Within hybrid DFT (HSE06), a Sr substitutional on Ca (SrCa) in TaCaAs2 (R-3m, no. 166) (substituted fraction x = 1/7) is found to have a substitution energy of 0.16 eV. Within HSE03, substitutional Ti (TiW) (14-fold site) in β-W (dopant: Ti, 6.25%) is found to have a density of states within about 0.4 eV of the Fermi level of 0.450 states/eV per atom. Ti substituting for Nb (site 2 of 2) in Nb2C (Pnma) (1 in 16) was studied in DFT-PBEsol, where its density of states within about 0.4 eV of the Fermi level equals 0.555 states/eV per atom. Within DFT-PBEsol, a (110)-oriented surface of RuMnNbTi (F-43m, no. 216) (8.6 Å thick film) is found to have a surface energy of 2.87 J/m². Within hybrid DFT (HSE06), a (010)-oriented surface of MoW2Nb2 (Fmm2, no. 42) (6.8 Å thick film) is found to have a density of states within about 0.2 eV of the Fermi level of 0.761 states/eV per atom. The (11-20) surface of Ga3BN3P (P3m1) (4.8 Å film) was studied in hybrid DFT (HSE06), where its calculated band gap equals 2.00 eV. A (110)-oriented surface of IrFe5 (P4/mmm, no. 123) (7.9 Å thick film) was studied in r²SCAN+rVV10, where its magnetic moment equals 2.52 μB per atom. Within DFT-PBEsol, a (100)-oriented surface of HgCd2Te3 (Pmn21, no. 31) (4.6 Å thick film) is found to have a calculated smallest direct gap of 1.726 eV. Al6CuAgNi2 (P3m1, no. 156) was studied in DFT (LDA), where its density of states within about 0.4 eV of the Fermi level equals 0.215 states/eV per atom. Within DFT-PBEsol, the (110) surface of Ta2MnRu (P4/mmm) (8.7 Å film) is found to have a mean distance to the nearest neighbour of 2.564 Å, a distance between the film's outermost nuclei of 6.577 Å and a shortest distance between two atoms of 2.443 Å. In the lab, SrSb2O6 (P-31m) shows a volume of 14.35 Å³/atom (294 K, diffraction). SrSb2O6 (C2/m) was studied in MS2, where its volume equals 15.1 Å³ per atom. Within DFT-PBEsol, VSc2AsO8 (I-4m2, no. 119) is found to have a bulk modulus of 158 GPa. A (100)-oriented surface of Sn2Ag2Au3 (C2/m, no. 12) (9.9 Å thick film) was studied in DFT-PBEsol, where its work function equals 4.31 eV. Within r²SCAN+D3(BJ), a W substitutional on Ta (WTa) in TaS2 (R-3m, no. 166) (substituted fraction x = 1/8) is found to have a substitution energy of 1.86 eV. Within hybrid DFT (HSE06), a Ca substitutional on Sr (CaSr) in AlGa2Pt4Sr (R-3m, no. 166) (substituted fraction x = 1/4) (remark: doubtful: it includes the strain energy of another functional's geometry) is found to have a substitution energy of -0.02 eV. Within DFT-PBEsol, a (100)-oriented surface of AgNiSrGe (P4/nmm, no. 129) (7.9 Å thick film) is found to have a surface energy of 0.76 J/m². CuNi3Co3 (P63/m, no. 176) was studied in DFT (r2SCAN), where its formation energy equals 0.05 eV per atom. A (110)-oriented surface of MgBaGe (P213, no. 198) (10.2 Å thick film) was studied in hybrid DFT (HSE06), where its calculated band gap equals 0.58 eV. A neutral vacant Sc site (VSc) (12-fold site) in CuZrSc4 (P4/mmm, no. 123) (24-atom host supercell) was studied in DFT (LDA), where its density of states within about 0.4 eV of the Fermi level equals 1.433 states/eV per atom. A neutral B interstitial (B_i) in RhW3B3 (Cmcm, no. 63) (42-atom simulation cell, with respect to the elemental phases) was studied in r²SCAN+SOC (remark: doubtful: it includes the strain energy of another functional's geometry), where its formation energy equals 3.40 eV. Within vdW-DF2, ordered Sn0.125Ge0.75Si0.125 (Amm2, no. 38) is found to have a calculated gap between filled and empty levels of 0.000 eV. A (11-20)-oriented surface of SnAu2Ba2As (P-6m2, no. 187) (9.2 Å thick film) was studied in hybrid DFT (HSE06), where its calculated band gap equals 0.00 eV. Within r²SCAN0, Zn substituting for Hg in HHgOF (P212121) (1 in 8) is found to have a calculated widest gap near the Fermi level of 3.830 eV and a calculated gap between filled and empty levels of 3.830 eV. A neutral Ti vacancy (7-fold site) in Ti4Ir2Co (R-3m) (28-atom cell, from the pure elements) was studied in hybrid DFT (HSE06) (remark: doubtful: it includes the strain energy of another functional's geometry), where its formation energy equals 3.31 eV.